{"compound": "ZrSiTe", "space_group": "P4/nmm", "method": "PBE+D3(BJ)", "volume [Å³ per atom]": 20.5, "observed": "volume 21.58 Å³/atom (diffraction)"}
{"compound": "ScZnAlO4", "space_group": "R3m", "system": "+1.5% biaxial strain in the (0001) plane", "method": "rigid-ion Morse (force field)", "volume [Å³ per atom]": 10.8}
{"compound": "Mo4S3Te5", "space_group": "P3m1", "method": "rVV10", "volume [Å³ per atom]": 23.2}
{"compound": "monoclinic Ge1 Mo1 Si3 Ti3", "space_group": "Pm, no. 6", "system": "+1% biaxial strain parallel to (001)", "method": "GGA-PBEsol", "volume [Å³ per atom]": 14.8}
{"compound": "orthorhombic Ca2 O7 Sr1 V2", "space_group": "Cmcm, no. 63", "method": "PBE+U", "volume [Å³ per atom]": 12.3}
{"compound": "rhombohedral C2 Sn1 Ti1", "space_group": "R3̄m, no. 166", "system": "-3.6% biaxial strain parallel to (0001)", "method": "GGA-PBE", "volume [Å³ per atom]": 11.5}
{"compound": "monoclinic Mo1 Pt4 Si6 Ta1", "space_group": "Pm, no. 6", "system": "-0.8% strain applied along the [001] axis", "method": "GGA-PBE", "volume [Å³ per atom]": 15.2}
{"compound": "defect chalcopyrite CdAl₂S₄", "space_group": "I4̄, no. 82", "system": "-1% biaxial strain parallel to (110)", "method": "rev-vdW-DF2", "volume [Å³ per atom]": 22.2, "observed": "unstrained CdAl2S4 (I-4): volume 22.82 Å³/atom (diffraction)"}
{"compound": "monoclinic O8 Si2 Sn1 Zr1", "space_group": "Pm, no. 6", "method": "GGA-PBEsol", "volume [Å³ per atom]": 10.1}
{"compound": "rhombohedral Si3 Sn1", "space_group": "R3m, no. 160", "method": "GGA-PBE", "volume [Å³ per atom]": 24.0}
{"compound": "α-quartz SiO2", "space_group": "P3121", "method": "SevenNet-l3i5 (machine-learned potential)", "volume [Å³ per atom]": 13.4, "observed": "volume 12.56 Å³/atom (diffraction)"}
{"compound": "rock-salt HgS", "space_group": "Fm-3m", "method": "GGA-PBEsol", "volume [Å³ per atom]": 20.4, "observed": "HgS (F-43m): volume 25.05 Å³/atom (diffraction)"}